First-principles data

## AlRbI3 (P2_1/c), (011) surface
r2SCAN+rVV10 results
ionization energy: 5.39 eV

## Fe4BeMg3P16O48 (P2)
r2SCAN+U results
calculated band gap: 3.62 eV

## Mg8Pd (I4/mmm)
r2SCAN+rVV10 results
bulk modulus: 47 GPa

## Co3Mn5 (Cmmm), (100) surface
r2SCAN meta-GGA results
adsorption energy of whole N2 in r2SCAN: -1.01 eV

## cuspidine-type Ga2Gd4O9
an estimate of Ce³⁺'s light (r2SCAN+U ΔSCF and a learned potential's force constants) results
estimated Stokes shift of Ce³⁺: 0.38 eV
estimated width of each of Ce³⁺'s two emission bands at 300 K: 260 meV

## PdTh2 (I4/mcm), (211) surface
r2SCAN meta-GGA results
adsorption energy of H by r2SCAN: -0.904 eV
adsorption energy of CO by r2SCAN: -3.27 eV
adsorption energy of H less that of CO by r2SCAN: 2.37 eV

## MoYO3 (Pnma)
r2SCAN+U+rVV10 results
largest atomic moment: 1.66 μB
magnetisation: 0.00 T
lead of parallel spins over the best other order: -64 meV per magnetic atom

## BiSbS3 (Pnma), neutral Sb vacancy, Sb-rich
r2SCAN+rVV10 results
formation energy: 2.50 eV

## SnAgPd14 (P4/mmm), interstitial hydrogen atom
r2SCAN meta-GGA results
binding energy of one added H atom: 0.18 eV
volume that one added H atom takes up: 4.0 Å³
change of the cell's net moment with one H atom added: 0.00 μB

## MnFeCo6 (Amm2), (211) surface
r2SCAN meta-GGA results
surface energy: 2.63 J/m2

## BeMg26Se27 (Fm-3m)
B3LYP results
formation energy: -1.41 eV/atom

## Al4Au4Sr3 (I-43m)
r2SCAN meta-GGA results
formation energy: -0.69 eV/atom

## Cd3SbO4(BO3) (Pna21)
r2SCAN meta-GGA results
formation energy: -1.57 eV/atom

## Sr5Bi3O (I4/mcm)
r2SCAN+rVV10 results
largest atomic moment: 0.20 μB
magnetisation: 0.00 T
lead of parallel spins over the best other order: -7 meV per magnetic atom

## LiCaBi (Pnma)
r2SCAN meta-GGA results
net magnetic moment: 0.00 μB/atom

## Ac6NpO12 (R-3), (0001) surface
r2SCAN meta-GGA results
adsorption energy of NH3 on a metal or metalloid ion: -0.63 eV

## thortveitite (scandium disilicate)
r2SCAN meta-GGA results
shear modulus: 78 GPa
Young's modulus: 204 GPa
observed: Young's modulus = 229 GPa (beta (type C), ceramic, 300 K, nanoindentation)

## InGa7Sb8 (F-43m), interstitial O
r2SCAN+rVV10 results
remark: with the framework broken
binding energy of one added O atom: 1.42 eV

## IrMn2Ba3O9 (R-3m), (10-11) surface
r2SCAN meta-GGA results
work function: 3.08 eV

## AlAg2BS4 (I-4)
r2SCAN+rVV10 results
shear modulus: 20 GPa
Young's modulus: 56 GPa

## In3ScS6 (I4_1/amd)
r2SCAN+rVV10 results
density: 4.13 g/cm³
energy above competing phases: 26 meV/atom
cohesive energy: 4.17 eV/atom

## Nb2SrRbO6 (P4/mmm)
r2SCAN+rVV10 results
bulk modulus: 197 GPa

## wurtzite CdTe (P63mc)
r2SCAN+rVV10 results
bulk modulus: 42 GPa
observed: CdTe (zincblende, F-43m): bulk modulus = 42 GPa

## Al2GaAg8 (P2_1/m), (010) surface
r2SCAN meta-GGA results
work function: 4.59 eV